Formula; Space group; Case; Method; Volume [Å3/atom]; experiment
PtTe; R-3m, #166; +1% biaxial strain in the (0001) plane; vdW-DF-cx; 23.2; unstrained PtTe (R-3m): volume 22.65 Å³/atom (diffraction)
TaNb3As2P2; Pmm2; -2.4% biaxial strain in the (001) plane; DFT (r2SCAN); 16.3; -